PBEsol+DMFT gives RuNO2F6 (Cmmm) (at 1.5 GPa) a largest lasting moment of a d shell in the paramagnet of 2.601 μB and a largest instantaneous moment of a d shell of 2.833 μB.
HSE06 gives NaTaAs2 (I-42d) (remark: without LO-TO splitting) a top optical phonon of 285 cm-1.
SevenNet-0 (machine-learned potential) predicts that Li2ScBO4 (I-4) has a bulk modulus of 92 GPa.
LDA gives Ca4AsSeSCl (I-4m2) (uniaxial [100] strain of +1%) an energy relative to the unstrained cell of 0.900 meV/atom and a uniaxial stress, positive in tension of 1.189 GPa.
r²SCAN gives CdTlGaSe2Te2 (C2) (with the lattice vectors of CdInGaSe2Te2) (remark: doubtful) a mean electronic relative permittivity of 9.019 and a long-wavelength refractive index (mean over directions) of 3.003.
PBEsol predicts that NaLiSeO4 (I-4) has a mean electron mass of 0.67 m_e.
rVV10 predicts that HfSnS2Se2 (Cm) has a bulk modulus of 34 GPa.
r²SCAN predicts that SnPb4Ge5 (R3m) has a density of 6.951 g/cm³, a mean distance to the nearest neighbour of 2.719 Å, a lattice constant a of 4.457 Å, a lattice constant c of 54.61 Å and a mean distance from the Pb site to its 4 nearest neighbours of 2.739 Å.
HSE06 predicts that Mg4ZnSe2Te3 (R3m) has an energy of formation of -1.04 eV/atom.
LDA predicts that SrAg2Se2 (R-3m) (remark: doubtful: it includes the strain energy of another functional's geometry) has an energy relative to the P-3m1 structure of 72.38 meV/atom.
r2SCAN+D3(BJ) predicts that Bi3SbTe6 (Cm) has a mean distance from Bi to its 6 nearest neighbours of 3.157 Å and a mean distance from Sb to its 6 nearest neighbours of 3.112 Å.
r2SCAN+D3(BJ)-ATM predicts that AgTaO3 (R-3c) has a highest zone-centre vibration of the computed cell of 932.1 cm⁻¹.
r²SCAN gives SrCaCl2Br2 (P-1) a mean distance from Ca to its 7 nearest neighbours of 2.940 Å.
PBEsol predicts that PbHfO3 (R3m) (under biaxial strain of -2.25% in the (0001) plane) has a volume of 13.7 Å³/atom. When unstrained PbHfO3 (Pbam) is measured, the volume is 13.97 Å³/atom (diffraction).
r²SCAN gives ScGaAl2N4 (Pmm2) a lattice constant a of 3.197 Å, a lattice constant b of 6.410 Å, a lattice constant c of 4.539 Å, a density of 4.010 g/cm³, a mean distance to the nearest neighbour of 1.933 Å and a shortest distance from Al to its first shell of neighbours of 1.907 Å.
rigid-ion Morse (force field) predicts that Ba3Zr2SnO9 (P-3m1) has a lowest optical phonon at the zone centre (negative if imaginary) of 103.9 cm⁻¹.
r²SCAN gives hexagonal-diamond Ge (P63/mmc) a density of 5.285 g/cm³, a mean distance to the nearest neighbour of 2.452 Å, a lattice constant a of 3.996 Å, a lattice constant c of 6.600 Å and a mean distance from the Ge site to its 4 nearest neighbours of 2.456 Å. As measured, Ge (Fd-3m) has a density of 5.323 g/cm³ (at STP). As measured, Ge (P63/mmc) has a = 3.986, c = 6.577 Å (nanostructure, synchrotron X-ray diffraction).
PBEsol+SOC predicts that BeTe (F-43m) (+1.12% shear strain between [110] and [001]) has a calculated smallest direct gap of 3.162 eV. Experimentally, unstrained BeTe (F-43m) has a smallest direct gap of 4.2 eV.
HSE06 gives WMo3Te8 (Imm2) (under biaxial strain of +3% in the (010) plane, other dimensions fixed) a calculated band gap of 0.85 eV.
r²SCAN gives Na2TiCrTe4 (P2/m) a density of 5.058 g/cm³, a mean distance to the nearest neighbour of 2.908 Å, a lattice constant a of 7.128 Å, a lattice constant b of 4.093 Å, a lattice constant c of 7.753 Å and a β of the conventional cell of 107.8 °.
HSE06 gives CdSnZn2Te4 (I-4) (uniaxial [001] strain of -1.5%) a lattice constant a of 6.622 Å, a lattice constant c of 12.51 Å, a density of 5.281 g/cm³, a mean distance to the nearest neighbour of 2.744 Å, a shortest distance from Sn to its first shell of neighbours of 3.081 Å and a longest distance from Sn to its first shell of neighbours of 3.081 Å.
r2SCAN0 gives CaSnTe2 (P4/mmm) (under biaxial strain of -1.5% in the (001) plane) (remark: doubtful) a calculated band gap of 1.14 eV.
PBEsol+DMFT predicts that Cr4Ga (I4/m) has a largest lasting moment of a d shell in the paramagnet of 0.177 μB, a largest instantaneous moment of a d shell of 1.957 μB and a mass enhancement of the quasiparticles of 1.293.
LDA gives CaWO4 (I41/a) a calculated band gap of 4.07 eV.